DFT results

When Sb2OS2 (P-1) is measured, the volume is 21.36 Å³/atom (diffraction). We ran r2SCAN+D4 on monoclinic antimony oxysulfide in P2_1/c, No. 14 and found that its volume is 22.2 Å³ per atom.
When orthorhombic B7 Be1 Ta4 in Cmm2, No. 35 is calculated with DFT (r2SCAN), the net spin moment is 0.00 μ_B/atom.
We ran diffusion Monte Carlo on cohesion (with LDA's fixed nodes, against r2SCAN) on monoclinic I3 Mg1 Na1 in C2/c, No. 15 and found that its diffusion Monte Carlo correction to the cohesive energy is 0.09 eV/atom.
We ran r2SCAN+rVV10 on rhombohedral I2 La2 Rh1 in R-3m, No. 166 and found that its formation energy is -1.28 eV/atom.